How well do first-principles methods describe schmitterite (UTeO5)?

Density
- calculated, r2SCAN+rVV10: 7.13 g/cm³
- calculated, r2SCAN+D4: 7.02 g/cm³
- calculated, HSE06+D3: 7.11 g/cm³
- expt.: 6.878 g/cm³ (schmitterite)
- expt.: 6.916 g/cm³ (schmitterite, X-ray density from cell)

Formation energy
- calculated, r2SCAN+rVV10: -2.381 eV/atom
- calculated, r2SCAN+D4: -2.383 eV/atom
- calculated, HSE06+D3: -2.306 eV/atom
- expt.: -1605 kJ/mol, or -2.377 eV/atom (formation enthalpy, 298.15 K, National Bureau of Standards evaluation of thermochemical measurements)

Volume
- calculated, HSE06+D3: 14.87 Å³/atom
- calculated, r2SCAN+D4: 15.06 Å³/atom
- calculated, r2SCAN+rVV10: 14.82 Å³/atom
- expt.: 15.30 Å³/atom (diffraction)